When a (010) slab of Pb6S5Se (C2/m, #12) (12.6 Å film) is calculated with PBEsol, the surface formation energy is 0.39 J m-2. We ran GFN1-xTB (tight binding) on Sn2Ge3Si3 (Cm) and found that its bulk modulus K is 71 GPa. We ran PBEsol on a (11-20) slab of Ni2SSe (P-6m2, #187) (3.5 Å film) and found that its surface formation energy is 0.29 J m-2. We ran PBEsol on a (001) slab of TaSb2 (C2/m, #12) (7.1 Å film) and found that its work function φ is 4.71 eV. Experimentally, bulk Si3N4 (amorphous) has a band gap of 5.0 eV (298 K). When a (0001) slab of β-Si3N4 (4.4 Å film) is calculated with r2SCAN, the theoretical E_gap is 1.68 eV. Experimentally, MgF2 (P42/mnm) has a volume of 10.87 Å³/atom (diffraction). When rutile MgF2 (P42/mnm, #136) is calculated with PBEsol+D3(BJ), the mean atomic volume is 10.7 Å³/atom. We ran r2SCAN on the Te(Pb)⁰ defect in PbMgSeTe (R3m, #160) (28-atom cell, from the pure elements) and found that its energy of formation is 2.15 eV. We ran WC on a sheet of GeAs and found that its electron affinity is 3.60 eV. Experimentally, CsCl (Pm-3m) has an ionisation energy of 7.71 eV (photoelectric threshold). When a (110) slab of α-CsCl (5.6 Å film) is calculated with LDA, the valence band maximum below the vacuum level is 5.70 eV. When a (010) slab of WVO4 (Cmmm, #65) (13.7 Å film) is calculated with PET-OMat-S (machine-learned potential), the surface formation energy is 0.83 J m-2. When a sheet of Sc2SeTe2 is calculated with PBEsol, the unit cell dimension a is 4.006 angstrom and the vertical distance between the top and bottom atoms is 6.651 angstrom. When the Nb(Ta)⁰ defect in TaNbN2 (Amm2, #38) (under +3% of biaxial strain in the (11-20) plane, 32-atom cell) is calculated with PBE, the average outward relaxation of the first-neighbor shell around the defect is 0.015 angstrom and the largest atomic shift in the host crystal is 0.020 angstrom. We ran WC on Li3TlSe3 (Pm-3m, #221) (remark: doubtful) and found that its density of electronic states g(E) within roughly 0.4 eV on either side of the Fermi level is 0.246 states/eV per atom. When HfO2 (phase not stated) is measured, the density is 10.2 g/cm³. When HfO2 (Pca21, #29) is calculated with PBEsol, the unit cell dimension a is 5.223 angstrom, the cell parameter along the b axis is 5.018 angstrom, the lattice parameter c is 5.041 angstrom, the ρ is 10.58 g/cm3, the mean nearest-neighbor separation is 2.061 angstrom and the closest atom–atom distance is 2.033 angstrom. We ran RPBE on the Cu(W) defect in W (1 in 32) and found that its density of electronic states g(E) within roughly 0.4 eV on either side of the Fermi level is 0.467 states/eV per atom. We ran PBEsol on GeSi7 (R3, #146) (under -1.5% of biaxial strain in the (0001) plane ({111} on the underlying cubic axes)) and found that its unit cell dimension a is 9.270 angstrom and its lattice parameter c is 5.802 angstrom. When the Fe(Al)⁰ defect (14-fold site) in ThFe4Al8 (C2/m, #12) (26-atom cell) is calculated with r2SCAN+rVV10, the density of electronic states g(E) within roughly 0.4 eV on either side of the Fermi level is 0.508 states/eV per atom, the spin polarization near the Fermi level is -36.15 %, the M_tot per cell is 17.77 μB and the largest local spin magnetic moment μ_spin is 2.857 μB. We ran LDA on Na4Se5S (Cm, #8) and found that its direction-averaged hole mass m_h (harmonic mean) is 0.380 m_0 and its excess enthalpy over a mechanical mixture of Cmc21 Na2S3 and Cmc21 Na2Se3 is 23.01 meV/atom. When the (11-20) surface of CSi7 (R3m) (5.5 Å film) is calculated with PBEsol, the work function φ is 5.01 eV. When InGaAl5PAs6 (Cm) is calculated with PBE, the mean atomic volume is 23.9 Å³/atom. When the Li(As)⁰ defect in LiMnAs (P4/nmm, #129) (24-atom cell) is calculated with PBEsol (remark: doubtful), the density of electronic states g(E) within roughly 0.4 eV on either side of the Fermi level is 0.346 states/eV per atom. Measurements on AlSb (F-43m) find a volume of 28.86 Å³/atom (diffraction). When AlSb is calculated with LAK, the mean atomic volume is 30.8 Å³/atom. We ran EAM (force field) on a (100) slab of PtCu2 (P21/m, #11) (8.9 Å film) and found that its surface formation energy is 2.89 J m-2. When the (001) surface of tetragonal CsO2 (I4/mmm) (14.3 Å film) is calculated with r2SCAN, the work function φ is 4.34 eV. We ran PBEsol on a (11-20) slab of HfZr3 (P-6m2, #187) (7.9 Å film) and found that its surface formation energy is 1.88 J m-2. We ran PBEsol on the Si(In) defect in CuAu-ordered GaInP2 (12.5% Si) and found that its unit cell dimension a is 3.971 angstrom, its lattice parameter c is 5.656 angstrom, its average distance from the dopant site to its 4 nearest neighbors is 2.293 angstrom and its relative change in mean atomic volume is -1.449 %. We ran revPBE+D3(BJ) on a neutral H interstitial in Sn2GeSi3N8 (Pm) (28-atom cell) and found that its M_tot per cell is 1 μB and its largest local spin magnetic moment μ_spin is 0.299 μB. We ran MACE-MPA-0 (machine-learned potential) on LaScTaNbO8 (I-4, #82) and found that its ΔH_f is -3.23 eV atom⁻¹. When the Sc(Nb) defect (site 4 of 4) in Nb4Se7Te (P3m1, #156) (1 in 12) is calculated with PBE+D3(BJ), the density of electronic states g(E) within roughly 0.4 eV on either side of the Fermi level is 0.706 states/eV per atom. We ran HSE06@PBE on HfZrGe2O8 (C2, #5) and found that its theoretical largest gap near E_F is 6.091 eV and its theoretical HOMO-LUMO gap is 6.091 eV. When the V(Se)⁰ defect in Tl3AsSe2S (Cm, #8) (28-atom cell, from the pure elements) is calculated with PBE, the energy of formation is 1.40 eV. When In3AlSe4 (P3m1, #156) is calculated with PBE+D3(BJ), the mean atomic volume is 27.9 Å³/atom.